vdW-DF3-opt2 run on cubic Rh7Ag (space group #225), -1.2% (001) biaxial strain finished: atomic volume = 14.0 Å^3/atom
MACE-MPA-0 (machine-learned potential) run on tetragonal Pt4Ni5 (space group #139) finished: atomic volume = 13.2 Å^3/atom
PET-OMat-S+D3(BJ) (machine-learned potential) run on rhombohedral Ti2PtNiSi2 (space group #160), under uniaxial strain of +1.2% in the [11-20] direction finished: atomic volume = 15.4 Å^3/atom
HSE06+D3 run on monoclinic C2H5NO2 (space group #4), external pressure of 4 GPa finished: atomic volume = 6.8 Å^3/atom [experiment: C2H5NO2 (P21) at ambient pressure: volume = 7.74 Å³/atom (100 K, diffraction)]
r2SCAN+D3(BJ) run on trigonal NaLiV2S4 (space group #164) finished: atomic volume = 15.0 Å^3/atom
SevenNet-l3i5 (machine-learned potential) run on orthorhombic Mn2CoFe3 (space group #65) finished: atomic volume = 10.7 Å^3/atom
PET-OMat-S (machine-learned potential) run on MgZrPdHg (space group F-43m) finished: atomic volume = 19.2 Å^3/atom
PBEsol run on orthorhombic PbGe2SSe2 (space group #44) finished: atomic volume = 23.3 Å^3/atom
PBEsol run on monoclinic RuPd2NiSi4 (space group #6) finished: atomic volume = 13.5 Å^3/atom
PET-OMAD-S (machine-learned potential) run on trigonal Cs3Rb3Bi2 (space group #156), +0.8% (0001) biaxial strain finished: atomic volume = 53.2 Å^3/atom
MACE-MPA-0 (machine-learned potential) run on rhombohedral Mg2LaTaO6 (space group #146) finished: atomic volume = 12.5 Å^3/atom
r²SCAN run on monoclinic La6As2SbBi3 (space group #12), -1% (010) biaxial strain finished: atomic volume = 33.7 Å^3/atom
r²SCAN run on orthorhombic Cu3ZnAl2 (space group #74) finished: atomic volume = 12.7 Å^3/atom
PBEsol run on monoclinic Ba3Zn6Al3SiGe2 (space group #5) finished: atomic volume = 20.9 Å^3/atom
r²SCAN run on tetragonal AsGaO2S (space group #99) finished: atomic volume = 14.3 Å^3/atom
PET-OMAD-S (machine-learned potential) run on Ti6NiAl (space group Pm-3), -1% biaxial strain in the (001) plane finished: atomic volume = 15.0 Å^3/atom
PBEsol run on roquesite (CuInS2) finished: atomic volume = 20.8 Å^3/atom [experiment: volume = 21.22 Å³/atom (diffraction)]
rVV10 run on monoclinic GeCl3F3Si (space group #12) finished: atomic volume = 22.8 Å^3/atom
rVV10 run on monoclinic C18H10I2O2S2 (space group #14) finished: atomic volume = 12.5 Å^3/atom
HSE06+D3(BJ) run on rhombohedral Nb2CSe2 (space group #166), starting from the C2/m structure finished: atomic volume = 16.2 Å^3/atom
HSE06 run on tetragonal CdB2O4 (space group #87), under uniaxial strain of -2.4% in the [001] direction finished: atomic volume = 10.3 Å^3/atom
r²SCAN run on orthorhombic La2ZrSn2 (space group #71) finished: atomic volume = 30.6 Å^3/atom
r²SCAN run on ScGa3Al3N7 (space group Cm), -1.5% uniaxial strain along [010] finished: atomic volume = 11.3 Å^3/atom
r²SCAN run on Ga4Al3As7 (space group R3) finished: atomic volume = 22.8 Å^3/atom